First-principles data

[HSE06] CsRbNbVN4 in F-43m: volume = 19.4 Å³ per atom
[MACE-MPA-0 (machine-learned potential)] niobium tetratelluride (NbTe₄) in P4/mcc: volume = 29.5 Å³ per atom [lab value: volume = 27.67 Å³/atom (diffraction)]
[PBEsol] Pd₃AsSe in C2/m: volume = 17.4 Å³ per atom
[r²SCAN] Ga13CN in R3m: volume = 19.2 Å³ per atom
[LDA] strontium yttrium oxide (SrY₂O₄) in Cmcm: volume = 14.2 Å³ per atom [lab value: SrY2O4 (Pnma): volume = 14.58 Å³/atom (diffraction)]
[PET-MAD-S 1.6 (machine-learned potential)] BaScCuSe3 in P21/m: volume = 25.2 Å³ per atom
[r²SCAN] ScYAsTe in R3m: volume = 25.0 Å³ per atom
[MACE-MPA-0 (machine-learned potential)] AgSrO₂ in P4/mmm: volume = 15.3 Å³ per atom
[MACE-MPA-0 (machine-learned potential)] CuSbSe in Pnma: volume = 25.7 Å³ per atom
[PBEsol] Sn₅GeSi₆C₄ in Fmm2: volume = 18.4 Å³ per atom
[HSE12s] Sc5SiS4 in I4/m: volume = 18.1 Å³ per atom
[MACE-MPA-0 (machine-learned potential)] PbMn₂Sc₂Si in Imma: volume = 18.9 Å³ per atom
[SevenNet-0 (machine-learned potential)] Hf3ZrCr2Mn6 in R3m: volume = 14.4 Å³ per atom
[EAM (force field)] Cu₈Ti in I4/mmm: volume = 12.4 Å³ per atom
[HISS] BiSr₃Ba₃Sb₂Cl₃ in Cm: volume = 38.2 Å³ per atom
[r²SCAN] Al₁₂Pt₂SrBa in I4/mmm: volume = 20.3 Å³ per atom
[r2SCAN+D3(BJ)] GaInS₃ in Cmc2₁: volume = 22.2 Å³ per atom
[r²SCAN] Nb₂HfSb in Cmcm: volume = 20.1 Å³ per atom
[r²SCAN] Mg6AuBi2 in P-62m: volume = 23.4 Å³ per atom
[r²SCAN] InCu₃Ba in I4mm: volume = 21.4 Å³ per atom
[r²SCAN] K₂Na₂Ag₂SbBi in Pm: volume = 31.1 Å³ per atom
[PBEsol] Cu2CdGeS4 in I-42m: volume = 19.5 Å³ per atom [lab value: Cu2CdGeS4 (Pmn21): volume = 19.85 Å³/atom (diffraction)]
[PET-OMat-S (machine-learned potential)] Ga₂Cu₄MnHf in P4/mmm: volume = 14.1 Å³ per atom
[HSE06] TaTlSe₃ in Pnma: volume = 27.2 Å³ per atom
[EAM (force field)] Pt4Ag in C2/m: volume = 15.1 Å³ per atom
[r²SCAN] NiAs-type MgTe in P63/mmc: volume = 26.3 Å³ per atom [lab value: MgTe (P63mc): volume = 32.42 Å³/atom (diffraction)]
[r²SCAN] WNb₆ in C2/m: volume = 17.6 Å³ per atom
[PBEsol] Ga₂Cu₄MnTi in P4/mmm: volume = 12.9 Å³ per atom
[HISS] TlLi₂Cl₃ in P4̄m2: volume = 23.1 Å³ per atom
[MS1] hexagonal LaH₃O₃: volume = 10.3 Å³ per atom
[PBEsol] Si₃GeC₂ in Cmc2₁: volume = 13.2 Å³ per atom
[PBEsol] ZnMgCd₂Y₄As₄O₄ in I4̄2m: volume = 17.9 Å³ per atom